DFT results

Measurements on YFe3 (R-3m) find an ordered moment of 1.77 μB (polycrystal, for Fe, 2 K, mean over Fe sites). With vdW-DF-cx, we obtain for YFe$_{3}$ in No. 166 a site-resolved spin magnetic moment of Y of 0.25 Bohr magnetons and a site-resolved spin magnetic moment of Fe of 2.06 Bohr magnetons.

Calculations on hexagonal close-packed yttrium with r2SCAN+rVV10 yield a site-resolved spin magnetic moment of Y of 0.41 Bohr magnetons.

When Y2Fe14B (P42/mnm) is measured, the ordered moment is 2.15 μB (for Fe, 4e site, neutron diffraction). With r²SCAN, we obtain for Y2Fe14B in P42/mnm a site-resolved spin magnetic moment of Y of 0.39 Bohr magnetons, a site-resolved spin magnetic moment of Fe of 2.96 Bohr magnetons and a site-resolved spin magnetic moment of B of 0.24 Bohr magnetons.